Computed values

Task: estimate the DFT-r2SCAN result for V2SiO5 (space group Cmc21).
Answer: largest local spin magnetic moment μ<sub>spin</sub> 1.810 Bohr magnetons

Q: What does HSEsol give for Tl<sub>2</sub>OsBr<sub>6</sub> (space group Fm-3m) (on the lattice of K2OsBr6)?
A: The largest local spin magnetic moment μ<sub>spin</sub> is 1.240 Bohr magnetons.

Q: What does PET-OMat-S (machine-learned potential) give for TiAgAl<sub>2</sub> (space group P4/mmm)?
A: The elastic constant C<sub>44</sub> is 67.01 GPa, the ν (Hill average) is 0.274, the isotropic aggregate V<sub>P</sub> is 5.798 km/s, the transverse wave speed c<sub>T</sub> in a polycrystalline solid is 3.237 km/s and the θ<sub>D</sub> from elastic constants is 423.6 K.

Q: What does DFT-PBEsol give for Sr<sub>4</sub>RhTaO<sub>8</sub> (space group C2/m)?
A: The V/N is 13.9 Å^3/atom.

Q: What does PW91 give for Sn<sub>2</sub>GeSi (space group Pmm2) (+1% uniaxial strain along [001]) (remark: doubtful)?
A: The electronic density of states near the Fermi level (within about 0.2 eV) is 0.083 states/eV per atom.

Task: estimate the DFT-PBE result for MoMnPb<sub>2</sub>Sn<sub>2</sub> (space group C222).
Answer: formation energy 0.18 eV per atom

Task: estimate the CHGNet 0.3.0 (machine-learned potential) result for TaNbO<sub>5</sub> (space group C2/m) (at 1.5 GPa).
Answer: V/N 14.2 Å^3/atom

Q: What does PET-MAD-S 1.6 (machine-learned potential) give for HfSiC<sub>2</sub> (space group Cm) (-1% biaxial strain in the (001) plane)?
A: The strain energy is 3.314 meV/atom and the direction-averaged in-plane stress σ<sub>ip</sub> (positive for tension) is -4.546 GPa.

Q: What does AM05 give for calcite-type VBO<sub>3</sub> (space group R-3c)?
A: The V/N is 8.8 Å^3/atom.
As measured, it has a volume of 8.64 Å³/atom (diffraction).

Q: What does DFT-PBEsol give for HfSiO<sub>4</sub> (space group P2<sub>1</sub>/c)?
A: The calculated density is 7.552 g/cm³, the mean nearest-neighbour (NN) spacing is 1.826 Å, the a-axis lattice constant is 5.304 Å, the b-axis length is 4.544 Å, the lattice parameter c is 5.278 Å and the β (conventional cell) is 110.7 °.
Experiment gives HfSiO4 (hafnon, zircon type, I41/amd) a density of 7 g/cm³.

Q: What does DFT-r2SCAN give for ScCu<sub>2</sub>InO<sub>4</sub> (space group C2/m) (+1.5% uniaxial strain along [001])?
A: The V/N is 13.4 Å^3/atom.

Task: estimate the SevenNet-0+D3(BJ) (machine-learned potential) result for Sn<sub>5</sub>S<sub>3</sub>Se<sub>7</sub> (space group P3m1) (+3% biaxial strain in the (0001) plane) (remark: doubtful: it relaxed to a cell whose proportions differ from the given one's by over 8%).
Answer: strain energy 12.87 meV/atom and direction-averaged in-plane stress σ<sub>ip</sub> (positive for tension) 2.784 GPa

Q: What does RPBE give for La2CuTiSe6 (space group Fm-3m) (remark: doubtful: it includes the strain energy of another functional's geometry)?
A: The formation energy is -1.00 eV per atom.

Q: What does PBE0@PBE give for Cd2SSe (space group P3m1) (+1.5% uniaxial strain along [11-20])?
A: The theoretical minimum direct energy gap is 2.297 eV.

Task: estimate the DFT-PBE result for MgZnO<sub>2</sub> (space group Pmn2<sub>1</sub>).
Answer: lowest optical-branch frequency at the BZ center (negative for an imaginary mode) 111.9 cm^-1

Q: What does DFT-PBEsol give for alpha-Ga<sub>2</sub>O<sub>3</sub> (-0.75% uniaxial strain along [1-100])?
A: The strain energy is 0.512 meV/atom and the uniaxial tensile stress (negative in compression) is -2.083 GPa.

Q: What does DFT-r2SCAN give for TaWS<sub>4</sub> (space group P-6m2)?
A: The electronic density of states near the Fermi level (within about 0.2 eV) is 0.373 states/eV per atom.

Task: estimate the DFT-PBE result for MoP<sub>2</sub> (space group C2/m).
Answer: formation energy -0.52 eV per atom

Q: What does PET-OMat-S (machine-learned potential) give for IrO<sub>2</sub> (space group P4<sub>2</sub>/mnm) (-3% uniaxial strain along [110])?
A: The V/N is 10.8 Å^3/atom.
In experiments on unstrained IrO2 (P42/mnm), the volume is 10.68 Å³/atom (diffraction).

Q: What does DFT-PBEsol give for Y<sub>2</sub>ScInN<sub>4</sub> (space group P2/m) (-2.4% biaxial strain in the (001) plane)?
A: The harmonic average of the effective mass of holes over crystal directions is 0.435 m_0, the strain energy is 19.99 meV/atom and the direction-averaged in-plane stress σ<sub>ip</sub> (positive for tension) is -10.38 GPa.

Q: What does DFT-PBEsol give for Ti<sub>3</sub>SiSe<sub>8</sub> (space group C2/m)?
A: The V/N is 20.6 Å^3/atom.

Task: estimate the MACE-MPA-0 (machine-learned potential) result for GaAlO3 (space group R-3) (-2.4% biaxial strain in the (10-10) plane).
Answer: strain energy 13.90 meV/atom and direction-averaged in-plane stress σ<sub>ip</sub> (positive for tension) -10.12 GPa

Q: What does DFT-PBEsol give for ZrSiO<sub>4</sub> (space group P4/mmm)?
A: The formation energy is -2.46 eV per atom.
In experiments on ZrSiO4 (zircon, I41/amd), the formation enthalpy is -2035.5 kJ/mol (298 K, drop solution calorimetry).

Task: estimate the DFT-PBEsol result for CuPt-ordered Ga<sub>2</sub>PAs (space group R3m).
Answer: V/N 21.8 Å^3/atom

Task: estimate the DFT-r2SCAN result for colquiriite-type LiCaNiF<sub>6</sub>.
Answer: net magnetic moment μ 0.33 μB per atom

Q: What does DFT-r2SCAN give for 1T-HfS<sub>2</sub> (-3% biaxial strain in the (0001) plane)?
A: The theoretical minimum direct energy gap is 1.899 eV.

Q: What does DFT-PBEsol give for RbNaCO<sub>3</sub> (space group P3m1) (-1% uniaxial strain along [0001])?
A: The theoretical minimum direct energy gap is 2.989 eV.

Task: estimate the rev-vdW-DF2 result for SnSi<sub>2</sub>CGe<sub>2</sub> (space group P3m1).
Answer: V/N 18.4 Å^3/atom

Q: What does LAK give for PtRhNiAl<sub>3</sub> (space group P3m1)?
A: The theoretical bandgap energy is 0.00 eV.

Q: What does DFT-PBEsol give for Pb<sub>3</sub>C<sub>2</sub>Ge (space group P3m1)?
A: The electronic density of states near the Fermi level (within about 0.4 eV) is 0.244 states/eV per atom.

Task: estimate the HSE06@PBE result for a sheet of ZnSnBr6 (on the lattice of ZnGeBr6).
Answer: theoretical minimum direct energy gap 3.187 eV

Q: What does HSEsol give for SrTiO3 (space group P4mm)?
A: The theoretical bandgap energy is 3.23 eV.
As measured, SrTiO3 (perovskite, Pm-3m) has a band gap of 3.3 eV.